How well do first-principles methods describe CdI2-type GeI2 (P-3m1)?

### Cohesive energy
| source | value | notes |
|---|---|---|
| expt. | 2.31 eV per atom | heats of formation |
| r2SCAN | 2.44 eV/atom | calculated |
| AFQMC | 2.573 eV/atom | calculated |
| r2SCAN+rVV10 | 2.63 eV/atom | calculated |

### Lattice constant a
| source | value | notes |
|---|---|---|
| expt. | 4.249 Å | hexagonal, single crystal |
| optB86b-vdW | 4.23 Å | calculated |
| rVV10 | 4.302 Å | calculated |
| LDA | 4.146 Å | calculated |
| HSE06 | 4.275 Å | calculated |
| HSEsol | 4.205 Å | calculated |
| LAK | 4.37 Å | calculated |
| SCAN | 4.25 Å | calculated |
| PBE0 | 4.277 Å | calculated |
| PBE | 4.303 Å | calculated |
| PBE+D3 | 4.215 Å | calculated |
| r2SCAN+rVV10 | 4.224 Å | calculated |
| r2SCAN | 4.269 Å | calculated |
| r2SCAN+D3 | 4.233 Å | calculated |
| PBEsol | 4.195 Å | calculated |

### Lattice constant c
| source | value | notes |
|---|---|---|
| expt. | 6.833 Å | CdI2 type |
| expt. | 6.79 Å | CdI2 type |
| expt. | 6.8 Å | CdI2 type (C6) |
| expt. | 6.803 Å | CdI2 type |
| revPBE+D3 | 6.789 Å | calculated |
| rev-vdW-DF2 | 6.898 Å | calculated |
| PBE0 | 7.567 Å | calculated |
| PBEsol | 6.908 Å | calculated |
| rVV10 | 6.865 Å | calculated |
| r2SCAN | 7.169 Å | calculated |
| HSE06 | 7.538 Å | calculated |
| optB88-vdW | 6.916 Å | calculated |
| BEEF-vdW | 7.399 Å | calculated |
| SCAN | 7.093 Å | calculated |
| PBE | 7.757 Å | calculated |
| r2SCAN+rVV10 | 6.895 Å | calculated |
| HSEsol | 6.953 Å | calculated |
| LDA | 6.647 Å | calculated |

### Formation energy
| source | value | notes |
|---|---|---|
| expt. | -88.002 kJ/mol, or -0.30403 eV/atom | formation enthalpy, 298 K |
| expt. | -92 kJ/mol, or -0.318 eV/atom | formation enthalpy, 298 K |
| optB86b-vdW | -0.343 eV/atom | calculated |
| r2SCAN | -0.31 eV/atom | calculated |
| LAK | -0.238 eV/atom | calculated |
| PBEsol | -0.335 eV/atom | calculated |
| HSE06+D3 | -0.324 eV/atom | calculated |
| HSE06 | -0.333 eV/atom | calculated |
| PBE0 | -0.333 eV/atom | calculated |
| PBE | -0.348 eV/atom | calculated |
| LDA | -0.321 eV/atom | calculated |
| r2SCAN+rVV10, corrected for spin-orbit coupling | -0.295 eV/atom | calculated |
| vdW-DF-cx | -0.335 eV/atom | calculated |
| revPBE+D3 | -0.344 eV/atom | calculated |
| OFR2 | -0.295 eV/atom | calculated |
| r2SCAN-L | -0.307 eV/atom | calculated |

### Band gap
| source | value | notes |
|---|---|---|
| expt. | 2.59 eV | optical measurement |
| PBE | 1.94 eV | calculated |
| TASK | 2.82 eV | calculated |
| PBEsol | 1.83 eV | calculated |
| PBE+D3 | 1.91 eV | calculated |
| r2SCAN50 | 4.65 eV | calculated |
| r2SCAN | 2.26 eV | calculated |
| LDA | 1.80 eV | calculated |
| MS2 | 2.20 eV | calculated |
| PBE0 | 3.31 eV | calculated |
| TASK, on the r2SCAN+rVV10 structure | 2.78 eV | calculated |
| revPBE+D3 | 1.93 eV | calculated |
| r2SCAN+D4 | 2.23 eV | calculated |
| r2SCAN+D3 | 2.22 eV | calculated |
| HSE06 | 2.59 eV | calculated |